Computed values

* W2Mo2GeSi7 (Cm), neutral W vacancy (next to 2 Ge and 8 Si), 36-atom cell: rSCAN average DOS within approximately ±0.4 eV of the Fermi level 0.124 states/eV per atom
* TiNbMnRu (No. 216): hybrid DFT (HSE06) (remark: doubtful: it includes the strain energy of another functional's geometry) formation energy per atom -0.18 eV per atom
* LiCdInSe<sub>3</sub>(0 1 0) (No. 8), 4.2 Å thick layer: DFT (r2SCAN) electron affinity χ 3.66 eV
* BaZrO<sub>3</sub> (No. 140): SCAN+rVV10 calculated widest band gap in the vicinity of the Fermi level 3.825 eV, calculated electronic gap between occupied and empty levels 3.825 eV; vs experimental value: BaZrO3 (perovskite, Pm-3m): band gap = 5.0 eV (powder, optical spectroscopy)
* tetragonal AgInS<sub>2</sub>, Ru<sub>In</sub> center, on 1 of 8 sublattice sites: PET-OMat-S (machine-learned potential) substitutional energy 2.41 eV
* Sr3Lu4O9 (R3), Er substituting for Lu (site 1 of 4), 1 in 8: DD-PBE0 (remark: doubtful) calculated widest band gap in the vicinity of the Fermi level 5.908 eV
* HgZn<sub>4</sub>S<sub>3</sub>Te<sub>2</sub> (No. 8): hybrid DFT (HSE06) calculated direct band gap 1.563 eV
* Ba<sub>9</sub>In<sub>4</sub>N (No. 2), Bi<sub>In</sub> center, on 1 of 8 sublattice sites: DFT (r2SCAN) cell length a 5.943 Å, lattice parameter b 10.39 Å, lattice constant c 10.43 Å, average of the 10 shortest interatomic distances from the doping site 3.830 Å, atomic volume change ΔΩ/Ω<sub>0</sub> 0.350 %
* Zr<sub>2</sub>Zn<sub>3</sub>Ga<sub>3</sub> (No. 47), V<sub>Ga</sub><sup>×</sup> center (next to 2 Ga, 6 Zn and 4 Zr), calculated in a cell of 32 atoms: DFT (PBEsol) average DOS within approximately ±0.4 eV of the Fermi level 0.334 states/eV per atom
* ZrNb<sub>2</sub>MoS<sub>8</sub> (No. 44), V<sub>S</sub><sup>×</sup> center (site 4 of 4), calculated in a cell of 24 atoms: optB88-vdW (remark: doubtful: a missing or small moment may come from starting with too little spin, or none) total magnetization of the cell 0.003 μ_B, max. atomic spin moment m<sub>s</sub> 0.001 μ_B
* PuIn(1 1 0) (No. 123), 11.0 Å thick layer: DFT (PBEsol) electron work function 3.73 eV
* FePd<sub>8</sub>Ni<sub>2</sub> (No. 12): DFT (PBEsol) average DOS within approximately ±0.4 eV of the Fermi level 1.217 states/eV per atom, spin polarization ratio near the Fermi energy -41.30 %, max. atomic spin moment m<sub>s</sub> 3.299 μ_B
* V<sub>4</sub>AuC<sub>2</sub>S (No. 187): r2SCAN+D3(BJ)-ATM formation energy per atom -0.69 eV per atom
* Ti<sub>2</sub>AlSn (No. 123), Al<sub>i</sub><sup>×</sup> center, calculated in a cell of 32 atoms: DFT (r2SCAN) maximum host-atom displacement Δr<sub>max</sub> 1.222 Å
* TiSiC<sub>2</sub> (No. 115), V<sub>C</sub><sup>×</sup> center (next to 2 Si and 2 Ti), calculated in a cell of 32 atoms: DFT (r2SCAN) mean outward relaxation of the nearest neighbours around the defect -0.048 Å, maximum host-atom displacement Δr<sub>max</sub> 0.116 Å
* Sc<sub>3</sub>NiGa<sub>3</sub>Ge<sub>2</sub> (No. 157): DFT (LDA) average DOS within approximately ±0.4 eV of the Fermi level 0.489 states/eV per atom
* Ca2O2Cl3 (C2/m), (010) surface, 4.0 Å film: DFT (r2SCAN) average distance from each atom to its closest neighbor 2.181 Å, vertical distance between the film's topmost and bottommost nuclei 4.548 Å, shortest interatomic distance 1.352 Å
* Cd5Zn5S8Se2 (Cm), neutral Se vacancy (site 2 of 2), 40-atom cell, from the pure elements: hybrid DFT (HSE06) (remark: doubtful: it includes the strain energy of another functional's geometry) ΔE<sub>f</sub> 3.10 eV
* Nb<sub>2</sub>Au<sub>12</sub>ZnNi (No. 139): DFT (r2SCAN) volume per atom 17.0 Å3/atom
* Hf<sub>2</sub>ZrRhAu<sub>2</sub>Al<sub>3</sub> (No. 38): DFT (LDA) average DOS within approximately ±0.2 eV of the Fermi level 0.529 states/eV per atom
* Hf<sub>3</sub>TaNb<sub>2</sub>C<sub>6</sub>(0 1 0) (No. 12), 9.6 Å thick layer: hybrid DFT (HSE06) average DOS within approximately ±0.2 eV of the Fermi level 0.272 states/eV per atom
* La<sub>2</sub>Y<sub>2</sub>Sb<sub>3</sub>Bi (No. 139): MGGAC (remark: doubtful: the average over energy may be far from the value at the Fermi level itself, and can even change the other way) average DOS within approximately ±0.4 eV of the Fermi level 0.095 states/eV per atom
* HgZn<sub>3</sub>Se<sub>3</sub>Te (No. 156), Bi<sub>Te</sub> center, on 1 of 4 sublattice sites: DFT (r2SCAN) (remark: doubtful: the moment doesn't fit the electron count, so bands are partly filled on this k-mesh) total magnetization of the cell 0.667 μ_B, max. atomic spin moment m<sub>s</sub> 0.147 μ_B
* ScTi2PtN (I4/mcm), neutral Pt vacancy, 30-atom cell: DFT (r2SCAN) mean outward relaxation of the nearest neighbours around the defect -0.016 Å, maximum host-atom displacement Δr<sub>max</sub> 0.065 Å
* La<sub>4</sub>PtPd<sub>3</sub> (No. 25), V<sub>La</sub><sup>×</sup> center (next to 3 Pd and 4 Pt), 32-atom supercell, referenced to the pure elements: DFT (PBEsol) (remark: doubtful) ΔE<sub>f</sub> 3.02 eV
* Ba2YO3F (P4/nmm): BLYP formation energy per atom -3.51 eV per atom
* SnPbCd<sub>8</sub>Se<sub>2</sub>Te<sub>8</sub> (No. 65): DFT (PBEsol) mass density 7.385 g cm⁻³, average distance from each atom to its closest neighbor 2.957 Å, cell length a 5.996 Å, lattice parameter b 30.09 Å, lattice constant c 5.991 Å, Sn–neighbour distance averaged over the 6 closest atoms 3.009 Å
* AlVO4 (P2/c), Mg substituting for Al, 1 in 4: hybrid DFT (HSE06) cell length a 4.361 Å, lattice parameter b 5.419 Å, lattice constant c 4.745 Å, average of the 6 shortest interatomic distances from the doping site 2.048 Å, atomic volume change ΔΩ/Ω<sub>0</sub> 3.593 %
* AgCuZn2 (R-3m), (11-20) surface, 5.5 Å film: DFT (PBEsol) (remark: doubtful) average DOS within approximately ±0.2 eV of the Fermi level 0.321 states/eV per atom
* NaZnAsO<sub>4</sub> (No. 82): DFT (LDA) (remark: doubtful) direction-averaged hole mass m<sub>h</sub> (harmonic mean) 2.992 m₀
* Y<sub>6</sub>Au<sub>4</sub>AlGa (No. 139): DFT (LDA) (remark: doubtful: it includes the strain energy of another functional's geometry) energy of mixing ΔE<sub>mix</sub> (reference states: Y<sub>3</sub>Au<sub>2</sub>Al and Y<sub>3</sub>Au<sub>2</sub>Ga, both in space group P4/mmm) 3.121 meV atom⁻¹
* Sc<sub>2</sub>In<sub>3</sub>Ga<sub>3</sub>N<sub>8</sub> (No. 8), V<sub>Ga</sub><sup>×</sup> center (site 1 of 3), 32-atom supercell, referenced to the pure elements: DFT (r2SCAN) (remark: doubtful: the cell, or its vacuum, may be too small for this result) ΔE<sub>f</sub> 6.70 eV